Computed values

formula; space group; method; result; expt.
praseodymium borate; Pna21, No. 33; DFT-PBE; "density 5.32 g/cm3; decomposition energy (negative if stable) 25 meV per atom"; -
Fe2RbAs2; I4/mmm, No. 139; r2SCAN+rVV10; "magnetisation μ_0M 0.00 T; magnitude of the spin polarization at the Fermi level 0.0 %"; -
NiRhF7; Imma; DFT-HSE06; E_g (HSE06) 0.58 eV; -
BeCrO3; Pnma; r2SCAN+U; "density 4.16 g/cm3; DOS at E_F 0.079 per eV per atom"; -
Be4Ir4ReSi; R3m, No. 160; DFT-r2SCAN; net magnetization 0.00 μB per atom; -
PH2I2; C2; DFT-HSE06; theoretical bandgap energy 2.49 eV; -
tetragonal Zn2BaAs2; -; r2SCANh; formation energy -0.85 eV/atom; -
EuTl3; Pm-3m; DFT-r2SCAN; formation energy -0.34 eV/atom; -
Al2ZrTe6; Pm; r2SCAN+D4; "depth of the highest occupied state below the vacuum level in an isolated layer 4.13 eV; vacuum level difference across the freestanding monolayer 0.32 eV; theoretical ΔE_g (free-standing 1L − bulk) 0.00 eV; 2D magnetization M_2D of a freestanding layer 0 μB per nm²; layer exfoliation energy 11.6 meV/Å^2"; -
SnHgAg2Se4; I222, No. 23; r2SCAN+rVV10; bulk modulus B 29 GPa; -
Sb2SeS2; Cm; DFT-HSE06; theoretical direct gap E_g^dir 1.57 eV; Sb2SeS2 (alloy, Pnma): band gap = 1.42 eV (film, optical transmission)
ordered W0.25Mo0.75O2; P1, No. 1; DFT-r2SCAN; "modulus of rigidity (G) 114 GPa; Young's modulus of elasticity 296 GPa"; -
K2PH2; Cm, No. 8; DFT-r2SCAN; net magnetization 0.00 μB per atom; -
Re3PdSi4; R3; DFT-r2SCAN; net magnetization 0.00 μB per atom; -
LaPtAs; P63/mmc; r2SCAN+rVV10; formation energy -1.46 eV/atom; -
lithium magnesium germanate; I-4m2, No. 119; DFT-r2SCAN; formation energy -2.28 eV/atom; -
Pt2SeBr2; I41/amd, No. 141; r2SCAN+rVV10; average volume per atom 33.3 A^3/atom; -
BeScS4H3; P1, No. 1; r2SCAN+rVV10; formation energy -0.87 eV/atom; -
CrHgBaF4; Cccm, No. 66; r2SCAN+U; average volume per atom 20.1 A^3/atom; -
Al4MoTi4; P2/m, No. 10; DFT-r2SCAN; average volume per atom 15.9 A^3/atom; -
ZnLi2O2; I41/acd, No. 142; DFT-r2SCAN; "density 3.99 g/cm3; decomposition energy (negative if stable) 358 meV per atom; cohesive energy E_c 3.57 eV/atom"; -
V3AsN; Cmcm, No. 63; DFT-PBE; net magnetization 0.00 μB per atom; -
NaLiAu2Si2; Imm2; DFT-r2SCAN; average volume per atom 17.9 A^3/atom; -
matlockite lead chlorofluoride; -; PBE0; theoretical bandgap energy 5.23 eV; band gap = 5.2 eV (single crystal, reflection spectroscopy)